SevenNet-l3i5 (machine-learned potential) run on rhombohedral GaSc2YN4 in R-3m, R-3m ordering, 20% unlike pairs finished: heat of formation = -1.37 eV atom⁻¹
SevenNet-l3i5 (machine-learned potential) run on Heusler MnCo2Si in Fm-3m finished: heat of formation = -0.46 eV atom⁻¹; vs measured: formation enthalpy = -169.6 kJ/mol (powder, 298 K, high-temperature direct synthesis calorimetry)
WC run on ZnTe in F-43m finished: heat of formation = -0.26 eV atom⁻¹; vs measured: formation enthalpy = -30 kcal/mol, or -0.65 eV/atom (298 K)
r2SCAN run on monoclinic Si6Ge5C in Cm finished: heat of formation = 0.10 eV atom⁻¹
PBEsol run on rhombohedral Ga8P5Bi2Sb in R3m finished: heat of formation = -0.15 eV atom⁻¹
LDA run on monoclinic AlGaY2N4 in Cm (remark: doubtful: it includes the strain energy of another functional's geometry) finished: heat of formation = -1.30 eV atom⁻¹
SevenNet-l3i5 (machine-learned potential) run on rhombohedral MoTiCN in R3m finished: heat of formation = -0.75 eV atom⁻¹
SevenNet-l3i5 (machine-learned potential) run on Ni2GeSi in Pmn21 finished: heat of formation = -0.41 eV atom⁻¹
WC run on tetragonal PdCoK2F6 in P4/mmm finished: heat of formation = -2.07 eV atom⁻¹
PET-OMat-S (machine-learned potential) run on trigonal CoMnTe2 in P-3m1 finished: heat of formation = -0.10 eV atom⁻¹
r2SCAN run on GeC5Si2 in Cm finished: heat of formation = 0.22 eV atom⁻¹
PBEsol run on TaSnSe2S2, sheet finished: heat of formation = -0.61 eV atom⁻¹
PET-OMAD-S+D3(BJ) (machine-learned potential) run on SnSi5C6 in P31m finished: heat of formation = -0.11 eV atom⁻¹
PBEsol run on orthorhombic PtCs2Cl3F3 in Fmm2 finished: heat of formation = -1.75 eV atom⁻¹
r²SCAN+D3(BJ) run on tetragonal Ga4Sr in I4/mmm (remark: doubtful: it includes the strain energy of another functional's geometry) finished: heat of formation = -0.49 eV atom⁻¹
PBE run on SnNbS4, freestanding sheet finished: heat of formation = -0.66 eV atom⁻¹
PBEsol run on tetragonal TiSiN in I-4m2 (remark: doubtful: it includes the strain energy of another functional's geometry) finished: heat of formation = -0.71 eV atom⁻¹
PET-MAD-S 1.6 (machine-learned potential) run on Ti3HfCAs3 in R3m finished: heat of formation = -0.91 eV atom⁻¹
PBE run on tetragonal CuNaB2Te4 in I422 finished: heat of formation = 0.17 eV atom⁻¹
r²SCAN+rVV10 run on tetragonal indium monoantimonide in P4/mmm finished: heat of formation = 0.03 eV atom⁻¹; vs measured: InSb (zincblende, F-43m): formation enthalpy = -30.5 kJ/mol (300 K)
LDA run on rocksalt indium(II) selenide in Fm-3m (remark: doubtful: it includes the strain energy of another functional's geometry) finished: heat of formation = -0.44 eV atom⁻¹; vs measured: InSe (phase not stated): formation enthalpy = -118 kJ/mol (298.15 K)
r2SCAN run on Hf3SnS8, sheet (remark: doubtful: it includes the strain energy of another functional's geometry) finished: heat of formation = -1.44 eV atom⁻¹
PBE run on Pb2YNbO6 in Fm-3m finished: heat of formation = -2.21 eV atom⁻¹
rev-vdW-DF2 run on TlSe-type InGaTe2 in I4/mcm finished: heat of formation = -0.29 eV atom⁻¹
LDA run on Mg2ZrSnO6 in P4/mmm finished: heat of formation = -2.36 eV atom⁻¹
PBEsol run on TiNbAl6 in P4/mmm finished: heat of formation = -0.42 eV atom⁻¹
PET-MAD-S 1.6+D3(BJ) (machine-learned potential) run on orthorhombic Ca2Cs2Cl5Br in Cmmm finished: heat of formation = -2.65 eV atom⁻¹
PBEsol run on orthorhombic TiHfGe2 in Amm2 finished: heat of formation = -0.53 eV atom⁻¹
r2SCAN run on trigonal Pt2Pd3Ge2V3 in P3m1 finished: heat of formation = -0.11 eV atom⁻¹
PBE run on tetragonal Al6AuMnLa2 in P4mm finished: heat of formation = -0.45 eV atom⁻¹
r²SCAN+rVV10 run on monoclinic Nb2Ta8Ge5 in C2/m finished: heat of formation = 0.04 eV atom⁻¹
PBEsol run on tetragonal scandium orthotantalate in I41md finished: heat of formation = -3.26 eV atom⁻¹